Computed values

- PdAuIn₈ intermetallic (space group No. 21): DFT (PBE) ρ 8.018 g/cm^3, mean distance to the closest neighbouring atom 2.828 Å, a-axis lattice constant 6.489 Å, b 11.97 Å, lattice parameter c 6.515 Å, average In-site bond length (4 nearest neighbors) 2.991 Å
- HgCdSTe (space group No. 160): DFT (PBEsol) ρ 6.637 g/cm^3, mean distance to the closest neighbouring atom 2.613 Å, a-axis lattice constant 4.368 Å, lattice parameter c 21.47 Å, average Cd-site bond length (4 nearest neighbors) 2.661 Å
- LaNbC2 (space group R-3m): DFT (PBEsol) ρ 7.455 g/cm^3, mean distance to the closest neighbouring atom 2.347 Å, a-axis lattice constant 3.324 Å, lattice parameter c 17.87 Å, average La-site bond length (6 nearest neighbors) 2.629 Å
- Na₃In₂F₅ (sodium indium fluoride) (space group No. 139): DFT (PBEsol) ρ 4.338 g/cm^3, mean distance to the closest neighbouring atom 2.298 Å, a-axis lattice constant 3.367 Å, lattice parameter c 26.57 Å, average In-site bond length (6 nearest neighbors) 2.718 Å
- NbW₃TiN₅ (niobium tungsten titanium nitride) (space group No. 156): DFT (PBE) ρ 12.26 g/cm^3, mean distance to the closest neighbouring atom 2.176 Å, a-axis lattice constant 2.891 Å, lattice parameter c 14.26 Å, average Ti-site bond length (6 nearest neighbors) 2.198 Å
- SnSi₂O₆ (space group No. 21), under an applied pressure of 12 GPa: DFT (PBE) ρ 4.204 g/cm^3, mean distance to the closest neighbouring atom 1.662 Å, average Sn-site bond length (4 nearest neighbors) 1.950 Å
- Li₄Mn₃NiO₈ (lithium manganese nickel oxide) (space group No. 166): DFT (PBEsol) (remark: not the ground state) ρ 4.779 g/cm^3, mean distance to the closest neighbouring atom 1.978 Å, a-axis lattice constant 5.651 Å, lattice parameter c 14.29 Å, average Mn-site bond length (6 nearest neighbors) 1.941 Å
- ScF₃ (scandium fluoride) (space group No. 167): DFT (PBE) ρ 2.515 g/cm^3, mean distance to the closest neighbouring atom 2.035 Å, a-axis lattice constant 5.751 Å, lattice parameter c 14.10 Å, average Sc-site bond length (6 nearest neighbors) 2.035 Å; vs experimental value: density 2.62 g/cm³
- Fe₄Pt intermetallic (space group No. 139): DFT (PBEsol) ρ 11.46 g/cm^3, mean distance to the closest neighbouring atom 2.470 Å, a-axis lattice constant 2.855 Å, lattice parameter c 14.87 Å, average Pt-site bond length (8 nearest neighbors) 2.613 Å
- Al₆TeO₁₂ (space group No. 148): DFT (PBEsol) ρ 4.602 g/cm^3, mean distance to the closest neighbouring atom 1.878 Å, a-axis lattice constant 8.643 Å, lattice parameter c 8.057 Å
- zinc-blende CdS (space group F-43m): DFT (PBEsol) ρ 4.831 g/cm^3, mean distance to the closest neighbouring atom 2.527 Å, a-axis lattice constant 5.835 Å, average S-site bond length (4 nearest neighbors) 2.527 Å; vs experimental value: density 4.82 g/cm³ (cubic), a = 5.825 Å (cubic, 300 K)
- Bi (space group No. 129): DFT (PBEsol) ρ 10.41 g/cm^3, mean distance to the closest neighbouring atom 3.227 Å, a-axis lattice constant 4.545 Å, lattice parameter c 3.228 Å, minimum pair distance r_min around Bi sites 3.227 Å; vs experimental value: Bi (A7, R-3m): density 9.8 g/cm³ (293 K)
- Cd₅Hg₃Te₈ (cadmium mercury telluride) (space group No. 6), ordering with Pm symmetry, 54% of pairs unlike: DFT (r2SCAN) ρ 6.402 g/cm^3, mean distance to the closest neighbouring atom 2.840 Å, a-axis lattice constant 8.019 Å, b 4.644 Å, lattice parameter c 15.21 Å, conventional unit-cell parameter β 90.00 degrees
- Pb₃WS₆ (lead tungsten sulfide) (space group No. 225): DFT (r2SCAN) ρ 6.414 g/cm^3, mean distance to the closest neighbouring atom 2.630 Å, a-axis lattice constant 10.11 Å, mean distance between the Pb site and its first-shell neighbors 3.404 Å
- In₂CS (space group No. 156): DFT (PBE) ρ 5.310 g/cm^3, mean distance to the closest neighbouring atom 2.294 Å, a-axis lattice constant 3.836 Å, lattice parameter c 6.717 Å, mean distance between the In site and its first-shell neighbors 2.235 Å
- InSb (indium antimonide) (space group No. 71): DFT (r2SCAN) ρ 7.144 g/cm^3, mean distance to the closest neighbouring atom 3.043 Å, a-axis lattice constant 3.236 Å, b 5.585 Å, lattice parameter c 6.086 Å, minimum pair distance r_min around In sites 3.043 Å; vs experimental value: a = 3.18 Å (synchrotron X-ray diffraction, on the paper's own axes); InSb (cubic -43m, F-43m): density 5770 kg/m³